DFT results

| compound | space group | case | theory | remark | result | lab value |
|---|---|---|---|---|---|---|
| TiNiAs | P63/mmc, hexagonal | - | r2SCAN meta-GGA | doubtful: it relaxed to a cell whose proportions differ from the given one's by over 8% | formation energy per atom -0.68 eV atom⁻¹ | - |
| Ag5Sn | R32, rhombohedral | under biaxial strain of +2.4% in the (10-10) plane | vdW-DF-cx | - | cell volume per atom 18.6 Å3/atom | - |
| GaAlSb2 | R3m, rhombohedral | under biaxial strain of +1.2% in the (0001) plane | DFT (PBEsol) | doubtful: the gap is so narrow that the bands may be crossed or inverted | calculated band gap 0.07 eV | - |
| CsBaF3 | R3c, rhombohedral | - | PBE0+SOC | - | bulk modulus B_0 30 GPa | - |
| MgBe3O4 | Cm, monoclinic | - | DFT-LDA | - | formation energy per atom -2.88 eV atom⁻¹ | - |
| La2Ru2GeSi | P4mm, tetragonal | at 4 gigapascals | HSE06 hybrid DFT | - | cell volume per atom 20.7 Å3/atom | - |
| rock-salt MgS | Fm-3m | - | optB88-vdW | - | cell volume per atom 18.0 Å3/atom | volume 17.61 Å³/atom (diffraction) |
| AlB3SbAs3 | Pm, monoclinic | - | SCAN | doubtful: it includes the strain energy of another functional's geometry | formation energy per atom 0.04 eV atom⁻¹ | - |
| HfZrMoGa | P4mm | - | SevenNet-0 (machine-learned potential) | - | Hill-averaged shear modulus G_H 22.96 GPa; E_Hill 65.14 GPa; C11 176.6 GPa; C12 137.2 GPa; C13 127.2 GPa; C33 126.7 GPa | - |
| SrCd2O3 | P-3m1, trigonal | - | DFT (PBEsol) | - | wavenumber of the lowest-lying optical phonon at the Brillouin zone centre (negative if imaginary) 85.13 1/cm; mean κ_lat (T = 300 K) 4.756 W/mK; κ_L (⊥ c, 300 K) 4.873 W/mK; lattice thermal conductivity in the c direction at room temperature 4.522 W/mK; mean κ_lat of the monoisotopic crystal at room temperature 4.788 W/mK | - |
| Sc3InGaN5 | Imm2, orthorhombic | - | DFT (PBEsol) | - | bulk modulus B_0 205 GPa | - |
| ZrTi3F8 | R3m, rhombohedral | - | DD-PBE0 | - | calculated band gap 2.08 eV | - |
| Al6As5Sb | P3m1, trigonal | under biaxial strain of +3% in the (0001) plane | DFT (PBEsol) | - | calculated band gap 0.61 eV | - |
| Ba4CuAu3 | P-6m2, hexagonal | - | HSE06 hybrid DFT | - | formation energy per atom -0.50 eV atom⁻¹ | - |
| 4H-SiC | P63mc | -1.5% biaxial strain in the (11-20) plane | MEAM (force field) | - | E_strained − E_unstrained 7.302 meV/atom; average in-plane stress (tensile positive) -7.603 GPa | - |
| BaCaZnIn | F-43m, cubic | - | PET-OMat-S (machine-learned potential) | - | wavenumber of the lowest-lying optical phonon at the Brillouin zone centre (negative if imaginary) 55.20 1/cm | - |
| In3Ga3SSe5 | Cm, monoclinic | +1.5% biaxial strain parallel to (001), zero out-of-plane strain | SevenNet-0+D3(BJ) (machine-learned potential) | - | wavenumber of the lowest-lying optical phonon at the Brillouin zone centre (negative if imaginary) 34.24 1/cm | - |
| TiCr2Mn | F-43m, cubic | - | BEEF-vdW | - | DOS within ~0.2 eV of E_F 0.739 states/eV per atom; Fermi-surface average of v_F 3.799 10⁵ m/s; Hill-averaged shear modulus G_H 85.90 GPa; E_Hill 227.5 GPa; C11 396.7 GPa; C12 124.7 GPa | - |
| Zr2PtPdSi2 | Pmn21, orthorhombic | - | DFT-LDA | - | cell volume per atom 15.7 Å3/atom | - |
| Sr2HfS4 | I4/mmm, tetragonal | - | GLLB-SC | - | calculated band gap 1.73 eV | - |
| SrNbOsGa | F-43m, cubic | - | DFT (PBEsol) | - | formation energy per atom 0.30 eV atom⁻¹ | - |
| CaCu2SiTe4 | I-42m, tetragonal | - | DFT-LDA | - | formation energy per atom -0.36 eV atom⁻¹ | - |
| ScLaO3 | C2/c, monoclinic | - | r2SCAN meta-GGA | - | bulk modulus B_0 158 GPa | - |
| La2AlSi2 | Immm | - | vdW-DF-cx | - | cell volume per atom 22.9 Å3/atom | - |